When Cu6Sn5 (C2/c) is measured, the formation enthalpy is -77.4 kJ/mol, or -0.07293 eV/atom (η', 298 K). Calculations on Cu6Sn5 [C2/c] with HSEsol yield a formation energy of -0.05 eV per atom. Measurements on MnWO4 (P2/c) find a volume of 11.58 Å³/atom (diffraction). Calculations on MnWO4 [P2/c] with B3LYP yield a volume of 11.9 Å³ per atom. Experiment gives LuH2 (Fm-3m) a Debye temperature of 361 K. Calculations on fluorite-type lutetium dihydride with BLYP yield a longitudinal speed of sound of 4.26 km/s, a transverse speed of sound of 2.54 km/s and a Debye temperature of 375 K. Calculations on tetragonal La₃Si₂ [P4/mbm] with HSE06+D3 yield a formation energy of -0.77 eV per atom. Measurements on Sr2YTaO6 (P21/c) find a volume of 14.04 Å³/atom (293 K, diffraction). With DFT (PBEsol), we obtain for Sr2YTaO6 [P21/c] a volume of 13.9 Å³ per atom. Calculations on inverse spinel nickel ferrite [Imma] with DFT (PBE) (remark: the same as without the splitting, since it is a metal in PBE) yield a highest phonon at Γ with LO-TO splitting of 597 cm⁻¹. In experiments on MnO (Fm-3m), the highest zone-centre phonon is 267.8 cm⁻¹ (rock salt, paramagnetic, single crystal, 300 K, inelastic neutron scattering). With AM05, we obtain for rocksalt manganese(II) oxide (remark: without LO-TO splitting) a highest zone-center phonon frequency of 278 cm⁻¹. Experiment gives V2FeO4 (Fd-3m) a = 8.454 Å (cubic spinel, 298 K). With r2SCANh, we obtain for cubic V₂FeO₄ [Fd-3m] a lattice constant a of 8.379 Å.